We ran PBE on InGa2AlO6 (Cm, no. 8) and found that its electron band mass is 0.26 m0.
When NaS (R-3m) is measured, the volume is 26.23 Å³/atom (diffraction). We ran PBE+D4 on β-NaS and found that its volume per atom is 21.9 Å^3/atom.
In experiments on unstrained BAs (zinc blende, F-43m), the highest zone-centre phonon is 698 cm⁻¹ (single crystal, 294 K, Raman spectroscopy). When BAs (P63/mmc) (+4.5% uniaxial strain along [11-20]) is calculated with LDA (remark: without LO-TO splitting), the highest optical phonon frequency at Γ is 810 1/cm.
We ran PBEsol on willemite-II Si3N4 ((001) in-plane biaxial strain of -1.5%, no out-of-plane cell relaxation) and found that its average nearest-neighbor distance is 1.730 Å, its d_min(Si–first shell) is 1.730 Å and its largest Si–ligand distance in the first coordination shell is 1.732 Å.
We ran PBE on wurtzite AlN (uniaxial [11-20] strain of +3%) and found that its electron band mass is 0.30 m0.
When Ga2AlBN4 (Cm, no. 8) is calculated with r²SCAN+rVV10, the electron band mass is 0.30 m0.
We ran PBEsol on Ni4InGaSn2 (Pmmm, no. 47) (constrained to the Ni4InGaAl2 lattice) and found that its average nearest-neighbor distance is 2.476 Å and its average distance from the Sn site to its 8 nearest neighbors is 2.598 Å.
When YSb (P63/mmc, no. 194) is calculated with PET-OMat-S (machine-learned potential), the polycrystalline shear modulus in the Voigt-Reuss-Hill approximation is 34.83 GPa, the Young's modulus (Voigt–Reuss–Hill average) is 86.90 GPa, the E − E_rocksalt is 75.66 meV atom⁻¹, the Poisson's ratio (Hill) is 0.247, the longitudinal wave speed cL in a polycrystal is 4.283 km/s and the S-wave velocity of the polycrystalline material is 2.481 km/s.
We ran r2SCAN on Cs2YAgF6 (Fm-3m, no. 225) (+1.5% (110) biaxial strain) and found that its volume per atom is 19.8 Å^3/atom.
We ran PBEsol on ordered NiSi0.25Ge0.75 (Pm, no. 6) and found that its DOS within ~0.2 eV of EF is 0.283 states/eV per atom.
When RuRh (R-3m, no. 166) is calculated with revTPSS, the mean carrier speed at the Fermi energy is 6.178 10⁵ m/s.
In experiments on TiO2 (P42/mnm), the band gap is 3.0 eV (rutile, bulk). When rutile TiO2 (P42/mnm) is calculated with GW (G₀W₀@PBE), the calculated band gap is 3.06 eV.
We ran PET-MAD-S 1.6 (machine-learned potential) on YCoGa5 (P4/mmm) (at 1.5 GPa) and found that its lowest optical-branch frequency at the BZ center (negative for an imaginary mode) is 85.39 1/cm.
When CsKAgTlCl6 (P4/nmm, no. 129) is calculated with PBEsol, the calculated band gap is 0.00 eV.
When CdZnNbVO7 (P1, no. 1) is calculated with CHGNet 0.3.0 (machine-learned potential), the volume per atom is 14.9 Å^3/atom.
We ran PBE on KLaHf2Se6 (P4/mmm, no. 123) and found that its lattice parameter a is 5.214 Å, its c lattice constant is 10.38 Å, its volumetric mass density is 5.939 g/cm^3, its average nearest-neighbor distance is 2.802 Å, its d_min(La–first shell) is 3.425 Å and its largest La–ligand distance in the first coordination shell is 3.687 Å.
We ran MACE-MPA-0 (machine-learned potential) on bütschliite K2CaC2O6 (-2% (10-10) biaxial strain) and found that its strain energy per atom is 3.154 meV atom⁻¹ and its ⟨σ∥⟩ (tension positive) is -1.778 GPa.
We ran GFN1-xTB (tight binding) on GaAl2P3 (P3m1, no. 156) and found that its elastic constant C44 is 31.50 GPa.
We ran r2SCAN on Zr2CS MAX phase (+2.4% (11-20) biaxial strain) and found that its DOS within ~0.2 eV of EF is 0.201 states/eV per atom, its strain energy per atom is 19.62 meV atom⁻¹ and its ⟨σ∥⟩ (tension positive) is 8.187 GPa.
When TiTaGe2 (Pmm2) (-1% biaxial strain in the (100) plane) is calculated with PBE, the DOS within ~0.2 eV of EF is 0.458 states/eV per atom and the mean carrier speed at the Fermi energy is 5.697 10⁵ m/s.
When ZrNbSi4 (F222, no. 22) is calculated with revPBE (remark: doubtful: it includes the strain energy of another functional's geometry), the ΔEf is -0.53 eV/atom.
We ran PBE on Ba2ZrPbO6 (P4/mmm, no. 123) and found that its ΔEf is -2.43 eV/atom.
We ran PBEsol on CuNiO2 (P4/mmm, no. 123) (remark: doubtful) and found that its volume per atom is 8.8 Å^3/atom.
When LaFe4P12 (Im-3, no. 204) ([111] axis strained by -2.4%, remaining dimensions unchanged) is calculated with PW91, the DOS within ~0.4 eV of EF is 0.299 states/eV per atom.